Computed values

1. La4FeSb2Se10 (space group Pbcm): DFT-LDA volume 23.5 A^3/atom; vs lab value: volume = 25.19 Å³/atom (293 K, diffraction)